First-principles data

1. tetragonal YRu2P2 (yttrium ruthenium phosphide) [I4/mmm, #139], (100) face, 10.0-Å-thick slab: AM05 calculated electronic band gap 0.0 eV
2. trigonal molybdenum monophosphide (MoP) [P3m1, #156], As replacing P (AsP), substituted fraction x = 1/18: DFT-LDA density of states N(E) averaged over approximately E_F ± 0.4 eV 0.382 states/eV per atom
3. orthorhombic Ni2GeSi [Pmm2, #25], (110) face, 4.6-Å-thick slab: DFT (PBE) density of states N(E) averaged over approximately E_F ± 0.2 eV 0.403 states/eV per atom
4. monoclinic Cu4CdMgSi2Se8 [Pm, #6]: DFT (PBE) hole conductivity effective mass (directional harmonic mean) 0.298 m0
5. InGaSb2 (indium gallium antimonide), slab cut parallel to the (11-20) plane, ~9 Å thick, outermost Sb replaced by P: DFT (PBE) calculated E_g^dir 1.103 eV
6. hexagonal Tl3Cl2I [P-6m2, #187]: MACE-MPA-0 (machine-learned potential) elastic stiffness c44 6.42 GPa
7. SrCaSi [Pnma], (010) surface, 9.8 Å film: HSE06@PBE calculated E_g^dir 0.717 eV
8. Zn6S5Se [P3m1], As substituting for S (site 1 of 5), 20% As: r2SCAN meta-GGA lattice parameter a 3.822 Å, cell length c 19.40 Å, doped-site bond distance d_avg, averaged over the 4 nearest neighbours 2.459 Å, ΔV/V (per-atom volumes) 1.866 %
9. Li3Bi, (0001) film, about 8 Å thick, with Na for the outermost Li: HSE03 calculated E_g^dir 0.354 eV
10. NbMoN2 [P-6m2], (11-20) surface, 4.3 Å film: DFT (PBE) (remark: doubtful: it includes the strain energy of another functional's geometry) surface formation energy 2.5 J m⁻²
11. tetragonal In3AsSb2 [I-4m2, #119], (100) face, 4.6-Å-thick slab: PET-OMat-S (machine-learned potential) surface formation energy 0.3 J m⁻²
12. γ′-Co3Al: optB88-vdW net magnetic moment μ 0.9 Bohr magnetons per atom
13. 2H-stannic sulfide [P-3m1, #164], two-dimensional crystal, 4L: PBE+D3(BJ) hole conductivity effective mass (directional harmonic mean) 1.850 m0
14. polar orthorhombic zirconium(IV) oxide, (100) face, 5.3-Å-thick slab: DFT (PBEsol) average nearest-neighbor distance 2.004 Å, film thickness (nucleus to nucleus) 4.498 Å, shortest interatomic distance 2.000 Å
15. CoNi3Si8 [Cmmm], neutral Si vacancy (next to 4 Ni), 24-atom cell: r2SCAN meta-GGA density of states N(E) averaged over approximately E_F ± 0.4 eV 0.244 states/eV per atom
16. monoclinic Hf2TiSnS8 (hafnium titanium tin sulfide) [Cm, #8], two-dimensional crystal, 1-layer: PBE+D3(BJ) IP 6.3 eV
17. wurtzite InN [P63mc]: r2SCAN meta-GGA volume 16 Å^3/atom [experiment: volume 15.39 Å³/atom (diffraction)]
18. monoclinic tantalum diarsenide (TaAs2) [C2/m, #12], neutral As vacancy (VAs) (5-fold site), 36-site supercell: r2SCAN meta-GGA average outward movement of the atoms coordinating the defect site 0.052 Å, maximum host-atom displacement 0.155 Å
19. monoclinic hafnium germanate (HfGeO4) [Pc, #7]: GW (G0W0@PBEsol) calculated electronic band gap 5.2 eV
20. monoclinic Mg5Zn2O7 (magnesium zinc oxide) [C2/m, #12], neutral Mg vacancy (VMg) (site 3 of 3), vs. pure elements, 42 atoms/cell: revTPSS (remark: doubtful: it includes the strain energy of another functional's geometry) E_form 7.8 eV
21. orthorhombic aluminum(III) oxide (Al2O3) [Pnnm, #58], (010) face, 19.4-Å-thick slab: r2SCAN meta-GGA IP 7.8 eV
22. 1T-chromium ditelluride, two-dimensional crystal, 2L: rev-vdW-DF2 average nearest-neighbor distance 2.684 Å, separation of the outermost nuclei along the surface normal 9.296 Å, mean layer spacing 6.115 Å
23. trigonal NbTaSrBa3O9 [P3m1, #156]: DFT (PBEsol) calculated electronic band gap 3.1 eV
24. Ta6C5Si, slab cut parallel to the (100) plane, parent-cubic {110} orientation, with a thickness of about 10 Å: DFT (PBE) density of states N(E) averaged over approximately E_F ± 0.2 eV 0.375 states/eV per atom